Calculated properties

As1 C2 Si1 Ta4 in P-6m2, no. 187 was studied in vdW-DF2, where its volume equals 15.0 Å³ per atom.

AlIn3N2PAs in P1 was studied in PBEsol, where its volume equals 18.8 Å³ per atom.

Within HSE06, tantalum pentoxide in Pmmn, no. 59 is found to have a volume of 13.8 Å³ per atom. Experimentally, Ta2O5 (Pmmm) has a volume of 12.73 Å³/atom (diffraction).

Within r²SCAN, Ge4 Sc1 V4 Zr3 in I4mm, no. 107 is found to have a volume of 16.9 Å³ per atom.

Within HSE06, Pb6 Si1 Sn1 in P3m1, no. 156 is found to have a volume of 37.7 Å³ per atom.

SrSi2-type barium disilicide (-2.4% (001) biaxial strain) was studied in PBEsol+D3(BJ)-ATM+SOC, where its volume equals 23.2 Å³ per atom. In the lab, unstrained BaSi2 (P-3m1) shows a volume of 25.20 Å³/atom (diffraction).

Sc2PN in P4/mmm (at 4.5 GPa) was studied in r²SCAN, where its volume equals 14.8 Å³ per atom.

Within optB86b-vdW, B1 Ir1 Ni2 Zn1 in P4/mmm, no. 123 is found to have a volume of 11.8 Å³ per atom.

Within r²SCAN, C4 Ca3 Co1 in C2/m, no. 12 (+1% (100) biaxial strain) is found to have a volume of 15.4 Å³ per atom.

Within r²SCAN, mercury(II) metavanadate in C2/m, no. 12 (remark: doubtful) is found to have a volume of 13.3 Å³ per atom. In experiments on HgV2O6 (Pbca), the volume is 11.69 Å³/atom (293 K, diffraction).

Within r²SCAN, Cu1 In2 Pd1 in P-3m1, no. 164 is found to have a volume of 19.5 Å³ per atom.

Cd2 In1 K1 Se4 in I-42m, no. 121 was studied in WC (remark: doubtful: it relaxed to a cell whose proportions differ from the given one's by over 8%), where its volume equals 29.7 Å³ per atom.